1. Sc7Ge3 (P63mc, no. 186): the learned potential PET-MAD, at its own relaxed structure and not DFT's equilibrium volume predicted by a machine-learned interatomic potential 21.65 Å³/atom, MLFF-predicted E_form after MLFF relaxation -0.708 eV/atom, formation energy with respect to competing phases, with relaxations and energies from the same ML interatomic potential 44 meV/atom
2. Bi2IrO6 (Pca21, no. 29): the learned potential PET-MAD, at its own relaxed structure and not DFT's equilibrium volume predicted by a machine-learned interatomic potential 12.69 Å³/atom, MLFF-predicted E_form after MLFF relaxation -1.068 eV/atom, formation energy with respect to competing phases, with relaxations and energies from the same ML interatomic potential -2 meV/atom
3. Sn2PO4F (P21/c, no. 14): the learned potential PET-MAD, at its own relaxed structure and not DFT's equilibrium volume predicted by a machine-learned interatomic potential 18.02 Å³/atom, MLFF-predicted E_form after MLFF relaxation -2.042 eV/atom, formation energy with respect to competing phases, with relaxations and energies from the same ML interatomic potential 29 meV/atom
4. ZrTiGe2N5 (Pmc21): the learned potential PET-MAD, at its own relaxed structure and not DFT's equilibrium volume predicted by a machine-learned interatomic potential 11.05 Å³/atom, MLFF-predicted E_form after MLFF relaxation -0.698 eV/atom, formation energy with respect to competing phases, with relaxations and energies from the same ML interatomic potential 297 meV/atom
5. chalcopyrite magnesium germanium diarsenide: the learned potential PET-MAD, at its own relaxed structure and not DFT's equilibrium volume predicted by a machine-learned interatomic potential 24.80 Å³/atom, MLFF-predicted E_form after MLFF relaxation -0.344 eV/atom, formation energy with respect to competing phases, with relaxations and energies from the same ML interatomic potential 16 meV/atom
6. La2PdSiO6 (P-1, no. 2): the learned potential PET-MAD, at its own relaxed structure and not DFT's equilibrium volume predicted by a machine-learned interatomic potential 15.46 Å³/atom, MLFF-predicted E_form after MLFF relaxation -2.893 eV/atom, formation energy with respect to competing phases, with relaxations and energies from the same ML interatomic potential 114 meV/atom
7. WGa (R-3m): the learned potential PET-MAD, at its own relaxed structure and not DFT's equilibrium volume predicted by a machine-learned interatomic potential 15.72 Å³/atom, MLFF-predicted E_form after MLFF relaxation 0.360 eV/atom, formation energy with respect to competing phases, with relaxations and energies from the same ML interatomic potential 390 meV/atom
8. GaHfPSe6 (P1, no. 1): the learned potential PET-MAD, at its own relaxed structure and not DFT's equilibrium volume predicted by a machine-learned interatomic potential 25.56 Å³/atom, MLFF-predicted E_form after MLFF relaxation -0.619 eV/atom, formation energy with respect to competing phases, with relaxations and energies from the same ML interatomic potential 143 meV/atom
9. Y2Ge (P-31m, no. 162): the learned potential PET-MAD, at its own relaxed structure and not DFT's equilibrium volume predicted by a machine-learned interatomic potential 26.31 Å³/atom, MLFF-predicted E_form after MLFF relaxation -0.777 eV/atom, formation energy with respect to competing phases, with relaxations and energies from the same ML interatomic potential 63 meV/atom
10. Ba2NiRuTe6 (P1, no. 1): the learned potential PET-OMATPES, at its own relaxed structure and not DFT's equilibrium volume predicted by a machine-learned interatomic potential 30.91 Å³/atom, MLFF-predicted E_form after MLFF relaxation -0.851 eV/atom, formation energy with respect to competing phases, with relaxations and energies from the same ML interatomic potential 224 meV/atom
11. BaTi5GaN2 (Cmcm, no. 63): the learned potential PET-MAD, at its own relaxed structure and not DFT's equilibrium volume predicted by a machine-learned interatomic potential 18.59 Å³/atom, MLFF-predicted E_form after MLFF relaxation -1.055 eV/atom, formation energy with respect to competing phases, with relaxations and energies from the same ML interatomic potential 85 meV/atom
12. PtTe (R-3m, no. 166): the learned potential PET-MAD, at its own relaxed structure and not DFT's equilibrium volume predicted by a machine-learned interatomic potential 23.63 Å³/atom, MLFF-predicted E_form after MLFF relaxation -0.390 eV/atom, formation energy with respect to competing phases, with relaxations and energies from the same ML interatomic potential -24 meV/atom; vs expt.: volume = 22.65 Å³/atom (diffraction)
13. Pt5Se4 (P21/c): the learned potential PET-MAD, at its own relaxed structure and not DFT's equilibrium volume predicted by a machine-learned interatomic potential 19.46 Å³/atom, MLFF-predicted E_form after MLFF relaxation -0.103 eV/atom, formation energy with respect to competing phases, with relaxations and energies from the same ML interatomic potential 270 meV/atom; vs expt.: volume = 18.35 Å³/atom (diffraction), formation enthalpy = -58 kcal/mol (298 K)
14. HfCu2 (I4/mmm): the learned potential PET-MAD, at its own relaxed structure and not DFT's equilibrium volume predicted by a machine-learned interatomic potential 15.00 Å³/atom, MLFF-predicted E_form after MLFF relaxation -0.135 eV/atom, formation energy with respect to competing phases, with relaxations and energies from the same ML interatomic potential 44 meV/atom
15. Ba3ZrO5 (Fmmm): the learned potential PET-MAD, at its own relaxed structure and not DFT's equilibrium volume predicted by a machine-learned interatomic potential 19.84 Å³/atom, MLFF-predicted E_form after MLFF relaxation -3.067 eV/atom, formation energy with respect to competing phases, with relaxations and energies from the same ML interatomic potential 201 meV/atom
16. YGe2N3 (P6322): the learned potential PET-MAD, at its own relaxed structure and not DFT's equilibrium volume predicted by a machine-learned interatomic potential 14.11 Å³/atom, MLFF-predicted E_form after MLFF relaxation -0.722 eV/atom, formation energy with respect to competing phases, with relaxations and energies from the same ML interatomic potential 29 meV/atom
17. EuNi3N3 (P63/mmc, no. 194): the learned potential PET-OMATPES, at its own relaxed structure and not DFT's equilibrium volume predicted by a machine-learned interatomic potential 11.33 Å³/atom, MLFF-predicted E_form after MLFF relaxation -0.041 eV/atom, formation energy with respect to competing phases, with relaxations and energies from the same ML interatomic potential 321 meV/atom
18. IrZn4 (C2/m, no. 12): the learned potential PET-MAD, at its own relaxed structure and not DFT's equilibrium volume predicted by a machine-learned interatomic potential 13.68 Å³/atom, MLFF-predicted E_form after MLFF relaxation -0.214 eV/atom, formation energy with respect to competing phases, with relaxations and energies from the same ML interatomic potential 65 meV/atom
19. La2PtSe4 (P21/c, no. 14): the learned potential PET-MAD, at its own relaxed structure and not DFT's equilibrium volume predicted by a machine-learned interatomic potential 25.66 Å³/atom, MLFF-predicted E_form after MLFF relaxation -1.761 eV/atom, formation energy with respect to competing phases, with relaxations and energies from the same ML interatomic potential 26 meV/atom
20. Mn4FeGe4 (P-31m, no. 162): the learned potential PET-OMATPES, at its own relaxed structure and not DFT's equilibrium volume predicted by a machine-learned interatomic potential 14.25 Å³/atom, MLFF-predicted E_form after MLFF relaxation -0.107 eV/atom, formation energy with respect to competing phases, with relaxations and energies from the same ML interatomic potential 124 meV/atom
21. Hf2Mo (Cmcm, no. 63): the learned potential PET-MAD, at its own relaxed structure and not DFT's equilibrium volume predicted by a machine-learned interatomic potential 19.69 Å³/atom, MLFF-predicted E_form after MLFF relaxation -0.065 eV/atom, formation energy with respect to competing phases, with relaxations and energies from the same ML interatomic potential 17 meV/atom
22. MgSc2TaS6 (R32, no. 155): the learned potential PET-MAD, at its own relaxed structure and not DFT's equilibrium volume predicted by a machine-learned interatomic potential 20.37 Å³/atom, MLFF-predicted E_form after MLFF relaxation -1.716 eV/atom, formation energy with respect to competing phases, with relaxations and energies from the same ML interatomic potential 90 meV/atom
23. RhZn3 (P63/mmc, no. 194): the learned potential PET-MAD, at its own relaxed structure and not DFT's equilibrium volume predicted by a machine-learned interatomic potential 14.86 Å³/atom, MLFF-predicted E_form after MLFF relaxation -0.301 eV/atom, formation energy with respect to competing phases, with relaxations and energies from the same ML interatomic potential 99 meV/atom
24. BiCu2InTe4 (P1, no. 1): the learned potential PET-MAD, at its own relaxed structure and not DFT's equilibrium volume predicted by a machine-learned interatomic potential 30.16 Å³/atom, MLFF-predicted E_form after MLFF relaxation -0.270 eV/atom, formation energy with respect to competing phases, with relaxations and energies from the same ML interatomic potential 20 meV/atom
25. CaGa2GeN4 (P3121): the learned potential PET-MAD, at its own relaxed structure and not DFT's equilibrium volume predicted by a machine-learned interatomic potential 12.23 Å³/atom, MLFF-predicted E_form after MLFF relaxation -0.663 eV/atom, formation energy with respect to competing phases, with relaxations and energies from the same ML interatomic potential 63 meV/atom
26. Hf2Ni5N (C2): the learned potential PET-OMATPES, at its own relaxed structure and not DFT's equilibrium volume predicted by a machine-learned interatomic potential 12.11 Å³/atom, MLFF-predicted E_form after MLFF relaxation -0.675 eV/atom, formation energy with respect to competing phases, with relaxations and energies from the same ML interatomic potential 79 meV/atom
27. Pd4InSi2 (P21/m): the learned potential PET-MAD, at its own relaxed structure and not DFT's equilibrium volume predicted by a machine-learned interatomic potential 16.59 Å³/atom, MLFF-predicted E_form after MLFF relaxation -0.550 eV/atom, formation energy with respect to competing phases, with relaxations and energies from the same ML interatomic potential 81 meV/atom
28. Ta2Ge (Pnma, no. 62): the learned potential PET-MAD, at its own relaxed structure and not DFT's equilibrium volume predicted by a machine-learned interatomic potential 16.79 Å³/atom, MLFF-predicted E_form after MLFF relaxation -0.372 eV/atom, formation energy with respect to competing phases, with relaxations and energies from the same ML interatomic potential 11 meV/atom
29. Sr3B2S6 (C2/c): the learned potential PET-MAD, at its own relaxed structure and not DFT's equilibrium volume predicted by a machine-learned interatomic potential 23.33 Å³/atom, MLFF-predicted E_form after MLFF relaxation -1.627 eV/atom, formation energy with respect to competing phases, with relaxations and energies from the same ML interatomic potential 0.0 meV/atom; vs expt.: volume = 23.05 Å³/atom (diffraction)
30. AgScTeO5 (P3): the learned potential PET-MAD, at its own relaxed structure and not DFT's equilibrium volume predicted by a machine-learned interatomic potential 13.32 Å³/atom, MLFF-predicted E_form after MLFF relaxation -1.688 eV/atom, formation energy with respect to competing phases, with relaxations and energies from the same ML interatomic potential 104 meV/atom
31. Mn2Ge3 (Cmcm, no. 63): the learned potential PET-OMATPES, at its own relaxed structure and not DFT's equilibrium volume predicted by a machine-learned interatomic potential 18.26 Å³/atom, MLFF-predicted E_form after MLFF relaxation 0.039 eV/atom, formation energy with respect to competing phases, with relaxations and energies from the same ML interatomic potential 229 meV/atom
32. BaGa2As2 (P21/c): the learned potential PET-MAD, at its own relaxed structure and not DFT's equilibrium volume predicted by a machine-learned interatomic potential 26.63 Å³/atom, MLFF-predicted E_form after MLFF relaxation -0.770 eV/atom, formation energy with respect to competing phases, with relaxations and energies from the same ML interatomic potential 38 meV/atom